## ZnSn3O4 in I4mm
DFT-LDA results
calculated bandgap energy: 1.21 eV

## trigonal CdHgZnTe₃ in P3m1, (11-20) surface plane, film thickness 4.5 Å
HSEsol results
calculated bandgap energy: 2.54 eV

## rhombohedral Ag₃SbSe₃ in R3c
HSE results
calculated bandgap energy: 1.31 eV

## zinc-blende BN, (110) surface plane, film thickness 5.1 Å
HSE06@PBE results
calculated bandgap energy: 4.09 eV
measured: bulk BN (zinc blende, F-43m): band gap = 6.2 eV (soft x-ray emission spectroscopy)

## γ-SnF₂
GGA-PBEsol results
calculated bandgap energy: 3.08 eV

## orthorhombic WMoO₆ in Pmc2₁, two-dimensional crystal, 2-layer slab
PBE0@PBE results
calculated bandgap energy: 2.91 eV

## monoclinic GeSi₂N₄ in P2₁/m, (010) surface plane, film thickness 5.9 Å
GGA-PBE results
calculated bandgap energy: 1.69 eV

## rhombohedral LiNO₃ in R-3c
GGA-PBE results
calculated bandgap energy: 3.21 eV

## CsPbBrCl₂ perovskite in P4/mmm
GGA-PBE results
calculated bandgap energy: 1.81 eV
measured: CsPbBrCl2 (alloy, Pnma): band gap = 2.88 eV

## orthorhombic PbSe in Cmcm, two-dimensional crystal, 2-layer slab
GLLB-SC results
calculated bandgap energy: 2.06 eV
measured: bulk PbSe (cubic, Fm-3m): band gap = 0.27 eV (300 K)

## tetragonal Ca₄Bi₂O in I4/mmm
HSE06+D3(BJ) results
calculated bandgap energy: 1.40 eV

## orthorhombic InAlP₂ in Pmc2₁, (110) surface plane, film thickness 10.4 Å
HSE03 results
calculated bandgap energy: 2.10 eV
measured: In0.5Al0.5P (zincblende random alloy, F-43m): smallest direct gap = 2.6 eV (film, low-temperature optical absorption)

## monoclinic Ga₂Al₂NAs₂P in Cm
PBE0@PBE results
calculated bandgap energy: 1.81 eV

## orthorhombic WSiC₂ in Pmn2₁
GGA-PBE results
calculated bandgap energy: 0.00 eV

## In, film with its surfaces parallel to the (001) planes, t ≈ 7 Å, outermost In atoms replaced with Ni
GGA-PBEsol results
calculated bandgap energy: 0.00 eV

## FeSi-type RuSi in P2₁3, (001) surface plane, film thickness 11.7 Å
DFT-LDA results
calculated bandgap energy: 0.00 eV
measured: bulk RuSi (P213): band gap = 0.31 eV (activated resistivity)

## Li2SnN2 in P-3m1, (11-20) surface, 4.9 Å film
HSE results
calculated bandgap energy: 1.49 eV

## monoclinic ZnSnO₃ in C2/m
GGA-PBEsol results
calculated bandgap energy: 0.46 eV
measured: ZnSnO3 (R-3): optical gap = 3.7 eV (at an unstated temperature, by optical absorption)

## WMoTeSSe2 in Pm
optB88-vdW results
calculated bandgap energy: 0.73 eV

## monoclinic CdZnAs₂S₆ in C2
HSE results
calculated bandgap energy: 2.64 eV

## trigonal CdHgBe₂S₄ in P3m1
HSE06@PBE results
calculated bandgap energy: 1.90 eV

## TiPtSeS2Te, sheet
GGA-PBEsol results
calculated bandgap energy: 0.00 eV

## monoclinic MgSiO₃ in C2/m, (100) surface plane, film thickness 10.4 Å
GGA-PBE results
calculated bandgap energy: 3.07 eV
measured: bulk MgSiO3 (enstatite, Pbca): band gap = 8.8 eV (300 K, normal-incidence specular reflectance)

## monoclinic AsSbSTe₂ in C2/m
PBE0@PBE results
calculated bandgap energy: 1.34 eV

## orthorhombic Li₂CdSiO₄ in Pmm2
SCAN results
calculated bandgap energy: 2.10 eV

## rhombohedral CdBe₄S₃Se₂ in R3m, (11-20) surface plane, film thickness 7.2 Å
GGA-PBEsol results
calculated bandgap energy: 2.74 eV

## rutile (TiO₂), (001) surface plane, film thickness 7.4 Å
HSE results
calculated bandgap energy: 3.08 eV
measured: bulk TiO2 (rutile, P42/mnm): band gap = 3.02 eV

## orthorhombic NaTaO₃ in Cmcm, (100) surface plane, film thickness 14.4 Å
GGA-PBE results
calculated bandgap energy: 3.71 eV
measured: NaTaO3 (perovskite): band gap = 4.0 eV (undoped photocatalyst)

## L12 MnNi3 in Pm-3m, (111) surface, 4.1 Å film
DFT-LDA results
calculated bandgap energy: 0.00 eV
measured: bulk MnNi3 (ordered fcc, Pm-3m): band gap = 0 eV (metallic, no gap)

## α-Mg₃Bi₂, (11-20) surface plane, film thickness 7.1 Å
HSE results
remark: doubtful: the step to a band edge, which was taken from another method's bands, may not hold here
calculated bandgap energy: 0.00 eV
measured: Mg3Bi2 (amorphous): optical gap = 0.26 eV (film, 85 K, as deposited, unannealed, optical absorption)

## orthorhombic CoFe in Cmmm, (100) surface plane, film thickness 9.9 Å
DFT-LDA results
calculated bandgap energy: 0.00 eV
measured: bulk CoFe (phase not stated): band gap = 0 eV (metallic, no gap)

## hexagonal antiperovskite Ba₃NSb in P6₃/mmc
HSE03 results
calculated bandgap energy: 1.21 eV